DFT results

[AM05+U] Ti6O7 (space group C2/m), Se substituting for O (site 3 of 4), 1 in 14: density of states within about 0.4 eV of the Fermi level = 0.390 states/eV per atom
[BEEF-vdW] ScNi2Ga (space group Fm-3m), (110) surface, 4.2 Å film: density of states within about 0.2 eV of the Fermi level = 0.657 states/eV per atom
[DFT-r2SCAN] RuAlO4 (space group #14), oxygen-site nitrogen (NO) (next to 2 Al and 1 Ru), substitution level 1/24 (remark: doubtful: the cells may be in different spin or electronic states, so their differences needn't come from the stated change): substitution energy = 3.18 eV
[DSH] CsPbBr3 (space group R-3c), Ga substituting for Pb, 1 in 6: calculated gap between filled and empty levels = 0.000 eV
[r²SCAN+SOC] TiNi2ZnAl4 (space group #139), titanium-site molybdenum (MoTi), substitution level 1/4 (remark: doubtful: it includes the strain energy of another functional's geometry): substitution energy = 0.29 eV
[DFT-PBEsol] MgZnAl (space group #157), neutral antisite aluminum on the zinc sublattice (AlZn) (next to 3 Al and 6 Mg), 27-atom supercell, referenced to the pure elements: formation energy = 0.29 eV
[DFT-HSE06] Ti2MoCu (space group Fm-3m), neutral Ti vacancy, 32-atom cell, from the pure elements (remark: doubtful: it includes the strain energy of another functional's geometry): formation energy = 3.09 eV
[DFT (LDA)] Ta2W (space group #164), (10-11)-oriented surface, thickness t = 9.2 Å: work function = 3.75 eV
[GW (G₀W₀@r²SCAN)] lithium magnesium nitride (space group #216), (110)-oriented surface, thickness t = 5.3 Å: calculated band gap = 2.38 eV; vs measured: bulk LiMgN (alloy, Fm-3m): band gap 3.2 eV (photoacoustic spectroscopy)
[r²SCAN+D3(BJ)-ATM] bismuth orthoniobate (space group #15), (010)-oriented surface, thickness t = 11.2 Å: electron affinity = 4.51 eV
[HISS] InAl2PSb2 (space group #156), (11-20)-oriented surface, thickness t = 8.5 Å: calculated smallest direct gap = 1.921 eV
[DFT-PBEsol] PtAu (space group #129), (110)-oriented surface, thickness t = 7.9 Å: mean distance to the nearest neighbour = 2.759 Å, distance between the film's outermost nuclei = 6.107 Å, shortest distance between two atoms = 2.715 Å
[DFT-HSE06] AgCu (space group #123): density of states within about 0.2 eV of the Fermi level = 0.258 states/eV per atom
[HSEsol] ZrNiGe (space group #186), (10-10)-oriented surface, thickness t = 7.1 Å: calculated band gap = 0.00 eV
[EV93] Zn4Se3Te (space group #25), tellurium-site antimony (SbTe), substitution level 1/4 (remark: doubtful: the moment doesn't fit the electron count, so bands are partly filled on this k-mesh): calculated widest gap near the Fermi level = 0.980 eV, calculated gap between filled and empty levels = 0.000 eV
[DFT-HSE06] MgLaIrGe2 (space group I-4m2), (100) surface, 10.4 Å film (remark: doubtful: it includes the strain energy of another functional's geometry): surface energy = 1.36 J/m2
[DFT-HSE06] LaNiGeN (space group #129), (100)-oriented surface, thickness t = 7.6 Å: density of states within about 0.2 eV of the Fermi level = 0.409 states/eV per atom
[MACE-MPA-0 (machine-learned potential)] Pt2NiGa (space group #123), neutral antisite platinum on the gallium sublattice (PtGa), 32-atom supercell, referenced to the pure elements: formation energy = 1.77 eV
[HISS] V3Se4 (space group #12) (remark: not the ground state): calculated band gap = 0.00 eV
[mBEEF] V7Ir (space group I4/mmm): density of states within about 0.4 eV of the Fermi level = 0.991 states/eV per atom
[optB86b-vdW] Ru4Co7Ni (space group #156): density of states within about 0.4 eV of the Fermi level = 1.213 states/eV per atom, spin polarisation near the Fermi level = -16.88 %, largest spin moment on one atom = 1.652 μB
[optPBE-vdW] LuCo2Ge2 (space group #139), germanium-site gallium (GaGe), substitution level 1/10: density of states within about 0.4 eV of the Fermi level = 0.670 states/eV per atom
[DFT-r2SCAN] MnIr7 (space group #139), manganese-site vanadium, substitution level 1/4: density of states within about 0.4 eV of the Fermi level = 0.819 states/eV per atom, spin polarisation near the Fermi level = 4.82 %, net spin moment of the cell = 4.173 μB, largest spin moment on one atom = 3.797 μB
[SevenNet-l3i5 (machine-learned potential)] Hf4Ta4MnRu7 (space group #215): bulk modulus = 223 GPa
[DFT-PBEsol] Ge4Si (space group #12), neutral germanium vacancy (VGe) (site 4 of 4), Si-rich limit, 30-atom supercell: formation energy = 2.57 eV
[DFT-HSE06] InAl4As3Sb2 (space group #5), (100)-oriented surface, thickness t = 18.8 Å: electron affinity = 4.18 eV
[DFT-r2SCAN] Zr2S3Se (space group Pmn21), sheet, 4 layers (remark: doubtful): ionization energy = 6.42 eV; vs measured: ZrS1.5Se0.5 (alloy, P-3m1): ionisation energy 6.74 eV ((001) face, photoemission threshold)
[DFT-PBEsol] Ge2TeS2 (space group Cc), Sn substituting for Ge (4-fold site), 1 in 12: substitution energy = -0.10 eV
[MACE-MPA-0 (machine-learned potential)] Y8GeTe3Se3 (space group #166), tellurium-site sulfur (STe), substitution level 1/6: substitution energy = -1.07 eV
[DFT (LDA)] BiAs3Se6 (space group #11): hole mass (harmonic mean over directions) = 0.511 m_e
[r²SCAN+SOC] ScRhIn5 (space group P4/mmm), Nb substituting for Sc, 1 in 4: substitution energy = 2.15 eV
[DFT-r2SCAN] CaLa5Au6 (space group #71), (001)-oriented surface, thickness t = 15.7 Å (remark: doubtful): density of states within about 0.2 eV of the Fermi level = 0.731 states/eV per atom